Calculated properties

1. monoclinic Cu2SiS3 (Cc), Sn substituting for Si, 1 in 6: PET-MAD-S 1.6 (machine-learned potential) energy of substitution 0.91 eV
2. magnesium selenide (R3m), P-for-Se substitution (site 3 of 3), 1 in 12: r2SCAN meta-GGA computed max. energy gap near E$_{F}$ 2.637 eV, computed highest occupied to lowest unoccupied eigenvalue gap 0.000 eV; vs experiment: undoped MgSe (zincblende, F-43m): band gap = 4.0 eV
3. CuIrS2 (C2/m): r2SCAN meta-GGA computed smallest valence-to-conduction band gap at the same k-point 0.935 eV
4. intermetallic V$_{3}$Cr$_{2}$Al$_{2}$ (R-3m): MACE-MPA-0 (machine-learned potential) V/N 13.5 Å³ per atom
5. iridium aluminum boride (Ir$_{6}$Al$_{2}$B) (Fm-3m): r2SCAN meta-GGA V/N 13.5 Å³ per atom
6. intermetallic Ta$_{3}$Nb$_{4}$ (I4/mmm), (110) face, 4.6 Å film: r2SCAN meta-GGA (remark: doubtful) density of states N(E) averaged over approximately E$_{F}$ ± 0.2 eV 1.329 states/eV per atom
7. CoSnF6 (R-3), (10-10) surface, 7.6 Å film: HSE12 CBM depth below vacuum 5.75 eV
8. MnBaCO$_{3}$F$_{2}$ (P6$_{3}$/m): BEEF-vdW largest local spin magnetic moment μ$_{spin}$ 4.523 μB
9. La2Ni2O5 (P42/m), (110) surface, 9.3 Å film: HSE06 hybrid DFT CBM depth below vacuum 1.60 eV
10. intermetallic MnCuGa, film with its surfaces parallel to the (11-20) planes, about 8 Å thick, with Li for the outermost Cu: HSE06 hybrid DFT density of states N(E) averaged over approximately E$_{F}$ ± 0.2 eV 0.287 states/eV per atom, spin polarization ratio near the Fermi energy -23.16 %, largest local spin magnetic moment μ$_{spin}$ 4.081 μB
11. Fe5CoPd2Pt2 (Pmm2): r2SCAN+rVV10 density of states N(E) averaged over approximately E$_{F}$ ± 0.4 eV 0.697 states/eV per atom, spin polarization ratio near the Fermi energy -65.34 %, largest local spin magnetic moment μ$_{spin}$ 3.322 μB
12. wolframite-type magnesium tungstate (P2/c), P-for-O substitution (next to 1 W), 1 in 16: AM05 net spin magnetic moment per cell 0.999 μB, largest local spin magnetic moment μ$_{spin}$ 0.559 μB
13. K2PtCl6-type potassium hexachlorotitanate, (111) face, 22.5 Å film: HSE06 hybrid DFT E$_{vac}$ − E$_{VBM}$ 7.69 eV
14. intermetallic Ba$_{2}$ScPd$_{4}$Sn$_{3}$ (P-4m2), neutral Sc-on-Pd antisite defect (site 3 of 3), 30-atom cell: HSE03 density of states N(E) averaged over approximately E$_{F}$ ± 0.4 eV 0.525 states/eV per atom
15. NaLiO2 (P63/mmc), (11-20) surface, 4.9 Å film: r2SCAN meta-GGA E$_{vac}$ − E$_{VBM}$ 3.75 eV
16. strontium calcium sulfide (SrCa$_{5}$S$_{6}$) (C2/m), (010) face, 18.1 Å film: rev-vdW-DF2 (remark: doubtful: it includes the strain energy of another functional's geometry) surface formation energy 1.14 J m-2
17. intermetallic SrRh$_{2}$Ga$_{2}$ (I4/mmm): DFT (PBEsol) density of states N(E) averaged over approximately E$_{F}$ ± 0.4 eV 0.356 states/eV per atom
18. VMo6 (R-3m), (10-11) surface, 11.2 Å film: DFT-LDA density of states N(E) averaged over approximately E$_{F}$ ± 0.2 eV 0.675 states/eV per atom
19. ZnCu$_{2}$SiS$_{3}$Te (Cc): vdW-DF3-opt1 (remark: doubtful: the gap is so narrow that the bands may be crossed or inverted) computed energy band gap 0.11 eV
20. intermetallic Cr$_{2}$Rh$_{3}$ (I4/mmm): DFT (PBEsol) density of states N(E) averaged over approximately E$_{F}$ ± 0.4 eV 1.049 states/eV per atom
21. copper zinc gallium germanide (Cu$_{8}$Zn$_{2}$GaGe) (P-1): optPBE-vdW (remark: doubtful: it includes the strain energy of another functional's geometry) energy relative to the composition-weighted average of Cu$_{4}$ZnGa and Cu$_{4}$ZnGe in their C2/m forms 1.151 meV atom⁻¹
22. rhodium silver fluoride (RhAg$_{2}$F$_{8}$) (C2/m): DFT (PBEsol) lowest optical-branch frequency at the BZ center (negative for an imaginary mode) 23.68 1/cm
23. scheelite-type YVO4 (I41/a): HSE06 hybrid DFT lattice constant a 5.015 Å, unit-cell parameter c 11.21 Å; vs experiment: a = 5.032, c = 11.233 Å (powder, synchrotron X-ray diffraction)
24. intermetallic YbHg$_{2}$, film with its surfaces parallel to the (11-20) planes, about 10 Å thick: DFT-LDA (remark: doubtful) density of states N(E) averaged over approximately E$_{F}$ ± 0.2 eV 0.727 states/eV per atom
25. Hg2ZnTe3 (Cc), (010) surface, 20.3 Å film: Stillinger-Weber (force field) surface formation energy 0.55 J m-2
26. intermetallic MgScCu$_{2}$ (P6$_{3}$/mmc): HSE06 hybrid DFT density of states N(E) averaged over approximately E$_{F}$ ± 0.2 eV 0.581 states/eV per atom
27. MgNb2C (Cm): r2SCAN meta-GGA V/N 16.0 Å³ per atom
28. intermetallic Mg$_{3}$Pt$_{12}$Ag (P4/mmm), neutral interstitial N, 32-atom cell: HSE06 hybrid DFT density of states N(E) averaged over approximately E$_{F}$ ± 0.4 eV 0.575 states/eV per atom
29. PdNiCu2 (R-3m), (11-20) surface, 7.8 Å film: DFT-LDA work function φ 4.95 eV
30. MoTaS$_{3}$Se (P3m1): HSE06+D3(BJ) density of states N(E) averaged over approximately E$_{F}$ ± 0.4 eV 0.293 states/eV per atom
31. scandium indium aluminum nitride (Sc$_{2}$In$_{3}$AlN$_{6}$) (Pmm2), C-for-N substitution (site 4 of 6), 1 in 12: HSE06 hybrid DFT (remark: doubtful: the k-mesh, or the interpolation on it, may be too coarse) computed max. energy gap near E$_{F}$ 1.367 eV
32. In3Al2NP4 (Cm), Fe substituting for Al (next to 4 P), 1 in 6: MS-B86bl (remark: doubtful: the moment doesn't fit the electron count, so bands are partly filled on this k-mesh) net spin magnetic moment per cell 4.876 μB, largest local spin magnetic moment μ$_{spin}$ 3.536 μB